LiAsF₆ in R-3, no. 148 / r²SCAN+rVV10 / shear modulus G: 25 GPa / modulus of elasticity in tension: 59 GPa
LaCoO₃ in P-1, no. 2 / r²SCANh / formation energy from the elements: -2.6 eV/atom; vs measured: LaCoO3 (R-3c): formation enthalpy -1232 kJ/mol (powder, 298.15 K, acid solution calorimetry)
Sr₂YMnO₅ in P4/nmm, no. 129 / r²SCAN+U / largest site-resolved magnetic moment: 3.13 μB / saturation magnetization: 0.00 T / energy gain of the FM state over the most stable alternative spin configuration: -20 meV per magnetic atom
CaCu₃Ni₂W₂O₁₂ in Pn-3, no. 201 / r²SCAN / net magnetization: 0.0 μB per atom
ZnAl₂SnO₅ in C2/m, no. 12 / r²SCAN+rVV10 / ρ: 5.11 g cm⁻³ / energy relative to competing phases: 101 meV per atom / cohesive energy of the solid: 5.50 eV/atom
ZrVGe2 in Cmcm / r²SCAN / volume per atom: 17 Å^3/atom
Co₂SbTe in P-6m2, no. 187 / r²SCAN (remark: the crystal is unstable) / energy released in the reaction with solid sulfur: 1.48 eV per S atom
SrCa3Ni2Ir2O12 in Pnn2 / HSE06 / calculated smallest direct band-gap energy E_g,dir: 1.83 eV
Sr₂Nb₂O₅ in I4/mmm, no. 139 / r²SCAN (remark: the magnetic order is undecided) / net magnetization: 0.0 μB per atom
Cu₅C₂S in P1, no. 1, spin-unpolarized / r²SCAN / volume per atom: 13 Å^3/atom
FeIn2Ga2O6N in P63mc / r²SCAN+U / net magnetization: 0.0 μB per atom
Mg₃Pd₅Ti₃O₁₉ in P-1, no. 2 / r²SCAN+U / shear modulus G: 59 GPa / modulus of elasticity in tension: 149 GPa